First-principles data

Crystal	Space group	Case	lab value	Theory	Remark	Result
CaBiTe3	C2/m	-	-	hybrid DFT (HSE06)	doubtful: it relaxed to a cell whose proportions differ from the given one's by over 8%	theoretical smallest direct gap 1.182 eV
Ba2S3	P-1	-	-	RPA@r²SCAN	doubtful: it includes the strain energy of another functional's geometry	formation energy -1.93 eV per atom
PbCdSe2	R3m	on the lattice of HgCdSe2	-	MACE-MPA-0 (machine-learned potential)	-	lowest optical phonon at the zone centre (negative if imaginary) -32.01 cm⁻¹
Hf2SnS4Se2	P-3m1	-	-	rVV10	-	lowest optical phonon at the zone centre (negative if imaginary) 16.80 cm⁻¹
rock-salt titanium(IV) carbide	Fm-3m	+0.5% uniaxial strain along [110]	unstrained TiC (Fm-3m): volume 10.13 Å³/atom (diffraction)	MEAM (force field)	-	volume 10.8 Å³ per atom
AcHgO6I	P312	+1.5% biaxial strain in the (0001) plane	-	r²SCAN+D3(BJ)	-	theoretical band gap 1.97 eV
Al7P2As3N2	R3m	-	-	SCAN	doubtful: it includes the strain energy of another functional's geometry	formation energy -0.60 eV per atom
InAlS3	R3c	-	-	DFT-PBEsol	-	lowest optical phonon at the zone centre (negative if imaginary) 85.84 cm⁻¹; mean electronic relative permittivity 8.349; mean lattice thermal conductivity at 300 K 4.034 W/(m K); lattice thermal conductivity across the c axis at 300 K 3.671 W/(m K); lattice thermal conductivity along the c axis at 300 K 4.760 W/(m K); mean lattice thermal conductivity at 300 K with a single isotope of each element 4.042 W/(m K)